{"compound": "monoclinic chromium tetraphosphide (CrP4)", "space_group": "C2/c", "expt.": "a = 5.191, b = 10.76, c = 5.771 Å (on the paper's own axes)", "method": "r²SCAN", "a-axis length [angstrom]": 5.180, "unit cell dimension b [angstrom]": 10.71, "unit-cell edge length c [angstrom]": 5.726, "density [g/cm3]": 3.926, "mean nearest-neighbour (NN) spacing [angstrom]": 2.218, "conventional-cell β [degrees]": 110.5}
{"compound": "Hf3ZrSe3Te5", "space_group": "P3m1", "system": "Bi substituting for Te (site 1 of 5), 1 in 20", "method": "r2SCAN+D3(BJ)", "a-axis length [angstrom]": 3.884, "unit-cell edge length c [angstrom]": 26.41, "mean distance between the dopant and its 3 nearest neighbours [angstrom]": 3.065, "per-atom volume change ΔV/V_0 [%]": -0.149}
{"compound": "trigonal HfTiGaC (hafnium titanium gallium carbide)", "space_group": "P-3m1", "system": "Ge substitutional on C (Ge_{C}) (next to 6 Ti), 1 in 8", "method": "r²SCAN", "a-axis length [angstrom]": 3.239, "unit-cell edge length c [angstrom]": 13.64, "mean distance between the dopant and its 6 nearest neighbours [angstrom]": 2.387, "per-atom volume change ΔV/V_0 [%]": 3.584}
{"compound": "hcp Ag", "space_group": "P63/mmc", "system": "Nb substituting for Ag, 1 in 36", "method": "r²SCAN", "a-axis length [angstrom]": 2.905, "unit-cell edge length c [angstrom]": 4.752, "mean distance between the dopant and its 12 nearest neighbours [angstrom]": 2.899, "per-atom volume change ΔV/V_0 [%]": 0.087}
{"compound": "tetragonal zinc tin antimonide (ZnSnSb2)", "space_group": "I-42d", "expt.": "a = 6.284, c = 12.556 Å (295 K, powder XRD)", "method": "r²SCAN", "remark": "doubtful: the k-mesh, or the interpolation on it, may be too coarse", "a-axis length [angstrom]": 6.363, "unit-cell edge length c [angstrom]": 12.50}
{"compound": "cubic perovskite barium stannate", "system": "P substitutional on Sn (P_{Sn}), 1 in 8", "method": "GGA-PBEsol", "a-axis length [angstrom]": 4.144, "mean distance between the dopant and its 6 nearest neighbours [angstrom]": 1.941, "per-atom volume change ΔV/V_0 [%]": 1.585}
{"compound": "monoclinic BeSnPAs", "space_group": "Cc", "method": "r²SCAN", "a-axis length [angstrom]": 7.793, "unit cell dimension b [angstrom]": 7.793, "unit-cell edge length c [angstrom]": 6.755}
{"compound": "orthorhombic Ba3LaO4 (barium lanthanum oxide)", "space_group": "Pmn2_1", "method": "r²SCAN", "a-axis length [angstrom]": 9.056, "unit cell dimension b [angstrom]": 7.688, "unit-cell edge length c [angstrom]": 5.479, "density [g/cm3]": 5.354, "mean nearest-neighbour (NN) spacing [angstrom]": 2.453, "shortest interatomic distance [angstrom]": 2.329}
{"compound": "monoclinic Ga3NAsSb", "space_group": "Cm", "method": "r²SCAN", "a-axis length [angstrom]": 12.76, "unit cell dimension b [angstrom]": 3.835, "unit-cell edge length c [angstrom]": 5.391}
{"compound": "rhombohedral SrAg6F8 (strontium silver fluoride)", "space_group": "R-3", "method": "r²SCAN", "a-axis length [angstrom]": 9.517, "unit-cell edge length c [angstrom]": 8.964}
{"compound": "orthorhombic Pd-Au-In compound PdAu5In2", "space_group": "Pbam", "method": "r²SCAN", "a-axis length [angstrom]": 5.863, "unit cell dimension b [angstrom]": 11.79, "unit-cell edge length c [angstrom]": 4.150}
{"compound": "WMoS3Se", "space_group": "Pmc21", "system": "Cl substituting for S (site 3 of 3), 1 in 12", "method": "r2SCAN+D3(BJ)", "a-axis length [angstrom]": 3.213, "unit cell dimension b [angstrom]": 5.536, "unit-cell edge length c [angstrom]": 12.60, "mean distance between the dopant and its 3 nearest neighbours [angstrom]": 2.530, "per-atom volume change ΔV/V_0 [%]": 0.457}
{"compound": "Ca2CuO3", "space_group": "Immm", "expt.": "a = 3.259, b = 3.779, c = 12.239 Å (diffraction, on the paper's own axes), density = 4.28 g/cm³ (single crystal, directly measured density)", "method": "r²SCAN", "a-axis length [angstrom]": 3.248, "unit cell dimension b [angstrom]": 3.785, "unit-cell edge length c [angstrom]": 12.10, "density [g/cm3]": 4.281, "mean nearest-neighbour (NN) spacing [angstrom]": 2.046, "shortest interatomic distance [angstrom]": 1.892}
{"compound": "wurtzite magnesium telluride", "expt.": "a = 4.54, c = 7.395 Å", "method": "r²SCAN", "a-axis length [angstrom]": 4.573, "unit-cell edge length c [angstrom]": 7.450}
{"compound": "monoclinic Au7AgSn2Sb2 (gold silver tin antimonide)", "space_group": "C2/m", "system": "Al substitutional on Sn (Al_{Sn}), 1 in 8", "method": "GGA-PBEsol", "a-axis length [angstrom]": 5.686, "unit cell dimension b [angstrom]": 5.689, "unit-cell edge length c [angstrom]": 16.49, "mean distance between the dopant and its 5 nearest neighbours [angstrom]": 2.571, "per-atom volume change ΔV/V_0 [%]": -0.881}
{"compound": "rhombohedral TlTaF6 (thallium tantalum fluoride)", "space_group": "R-3", "method": "GGA-PBEsol", "a-axis length [angstrom]": 6.169, "unit-cell edge length c [angstrom]": 16.71}